DFT results

In the lab, Cd3P2 (Pn-3m) shows a volume of 22.25 Å³/atom (diffraction). According to PET-OMat-S (machine-learned potential), cubic Cd3P2 (cadmium phosphide) (Pn-3m) has an average volume per atom of 24.7 Å^3/atom.